Formula	Symmetry	System	experiment	Functional	Remark	Result
MgPd4Zn2Ga	Amm2	-	-	BEEF-vdW	doubtful: it includes the strain energy of another functional's geometry	relative energy E_rel (reference: P4/mmm ordering) 2.382 meV/atom
SiHBr3	P63	-	-	r2SCAN+D3(BJ)	without LO-TO splitting	maximum zone-center phonon frequency (no LO-TO splitting) 2317 cm^-1
InPd4BiSb2	P1	-	-	PBEsol+DMFT	-	long-time d-shell moment in the paramagnet (maximum over sites) 0.018 μB; instantaneous d-shell moment (maximum over sites) 0.714 μB; m*/m_band 1.014
Ag7Ge	Fm-3m, no. 225	biaxially strained by +1% in the (001) plane, cell otherwise fixed	-	DFT (r2SCAN)	-	DOS near EF (about ±0.2 eV) 0.267 states/eV per atom; elastic strain energy 2.007 meV/atom; avg. in-plane stress (+ = tension) 1.952 GPa
SrCaGeO4	Cmcm, no. 63	-	-	DD-r2SCANH	-	theoretical Eg^dir 5.856 eV
Mg2SnHg2S5	R3m, no. 160	8 GPa	-	DFT (r2SCAN)	-	DOS near EF (about ±0.2 eV) 0.140 states/eV per atom
La3B2C2O2	C2/m, no. 12	-	-	DFT (r2SCAN)	-	V/N 15 Å³ per atom
Sc6SnGeS4	C2/m	+2% uniaxial strain along [010], other dimensions held	-	hybrid DFT (HSE06)	-	DOS near EF (about ±0.4 eV) 0.408 states/eV per atom
delta-Sb2Te	-	uniaxial [11-20] strain of -1.5%	-	HSE06+D3(BJ)	-	DOS near EF (about ±0.2 eV) 0.080 states/eV per atom; elastic strain energy 1.182 meV/atom; uniaxial stress σ (positive in tension) -0.809 GPa
ordered InGaS0.5Se2.5	Cm, no. 8	-	-	rev-vdW-DF2	-	V/N 24 Å³ per atom
Ir3Co4	R3m	+1% uniaxial strain along [1-100]	-	DFT (PBEsol)	-	DOS near EF (about ±0.2 eV) 1.188 states/eV per atom; spin polarization near the Fermi level -28.03 %; max. atomic spin moment ms 1.780 μB; elastic strain energy 1.784 meV/atom; uniaxial stress σ (positive in tension) 4.653 GPa
Sc2NiGaO6	R3, no. 146	-	-	DFT (PBEsol)	-	ΔEf -2.4 eV/atom
InAlTe3	Pm-3m, no. 221	-	-	DFT (PBEsol)	-	ΔEf 0.0 eV/atom
A15-type V3Ge	-	uniaxial [110] strain of +1.5%	unstrained V3Ge (Pm-3n): volume = 13.61 Å³/atom (diffraction)	DFT (r2SCAN)	-	V/N 13 Å³ per atom
CoCuO4	I4_1md, no. 109	-	-	HSE03	-	theoretical electronic band gap 0.0 eV
Ga4Al3As7	P1	-	-	DFT (PBEsol)	-	softest optical mode frequency at q = 0 (negative if unstable) 75.34 cm^-1
Ni3Pt4Cu	P4/mmm, no. 123	uniaxial [001] strain of +3%	-	DFT (PBEsol)	-	elastic strain energy 5.678 meV/atom; uniaxial stress σ (positive in tension) 4.772 GPa
LiBC4N4	P-43m, no. 215	-	-	AM05	doubtful	mh* (harmonic average over directions) 3.368 m_0
ScCoBC	Pmc2_1, no. 26	-	-	hybrid DFT (HSE06)	-	theoretical electronic band gap 0.0 eV
TaPdNi2	P4/mmm, no. 123	at the lattice parameters of TaFeNi2	-	DFT (r2SCAN)	-	magnetic moment 0.2 μ_B/atom
SnBe3S3Se	Pmm2, no. 25	-	-	mBEEF	-	V/N 19 Å³ per atom
Mg3Ga2O6	R3m, no. 160	at the lattice parameters of Mg3In2O6	-	HSEsol	-	electron band mass 0.28 m_0
TiSn3SSe7	Pm, no. 6	under biaxial strain of -1.6% in the (001) plane	-	r2SCAN+D3(BJ)	-	largest Ti–ligand distance in the first coordination shell 2.655 Å; strain perpendicular to the (001) plane 1.714 %
Sc2PdSb3	P-4m2	-1.5% biaxial strain in the (001) plane	-	DFT (r2SCAN)	-	strain perpendicular to the (001) plane 1.386 %
SrAgAs	I4_1md, no. 109	-	-	DFT (PBEsol)	without LO-TO splitting	maximum zone-center phonon frequency (no LO-TO splitting) 199 cm^-1
SnHg3S4	P-43m, no. 215	-	-	DFT (PBEsol)	-	softest optical mode frequency at q = 0 (negative if unstable) 18.87 cm^-1; optical anisotropy Δn (ne − no) 0.000
CoNi2Cu2	Imm2, no. 44	-	-	MACE-MPA-0 (machine-learned potential)	-	V/N 11 Å³ per atom
TiCoPtAl	I-4m2	-	-	r2SCAN+rVV10	-	DOS near EF (about ±0.2 eV) 0.317 states/eV per atom; mean Fermi speed 2.851 10⁵ m/s
MnGe	Pm-3m, no. 221	-	MnGe (B20, P213): ordered moment = 1.81 μB (for Mn, neutron powder diffraction)	SCAN	-	DOS near EF (about ±0.2 eV) 0.918 states/eV per atom; mean Fermi speed 4.419 10⁵ m/s; spin polarization near the Fermi level -59.67 %; max. atomic spin moment ms 3.725 μB
K2AgAuS2	C2/m	-	-	DFT (r2SCAN)	-	electron band mass 0.42 m_0
Ca2HgO2I2	C2/m, no. 12	-	-	DFT (r2SCAN)	-	lattice parameter along the a axis 11.94 Å; lattice constant b 4.032 Å; unit-cell edge length c 8.542 Å; mass per unit volume 5.511 g/cc; mean nearest-neighbor separation 2.499 Å; interaxial angle β in the conventional cell 123.9 deg
ordered Sn0.6Si0.4	R-3m, no. 166	2 GPa	-	DFT (r2SCAN)	-	lattice parameter along the a axis 4.280 Å; unit-cell edge length c 52.57 Å; mass per unit volume 4.926 g/cc; mean nearest-neighbor separation 2.534 Å; shortest Si nearest-neighbour distance 2.330 Å; largest Si–ligand distance in the first coordination shell 2.606 Å